Computed values

Formula	Symmetry	Case	Theory	Remark	Theoretical smallest direct gap [eV]	experimental value
trigonal C2SiW	P3m1	(11-20) face, 4.6 Å thick film	GGA-PBEsol	-	0.277	-
CaMgSi	Pnma	(001) surface, 16.5 Å film	HSE	doubtful: the step to a band edge, which was taken from another method's bands, may not hold here	0.580	bulk CaMgSi (Pnma): band gap = 0.26 eV (photoemission)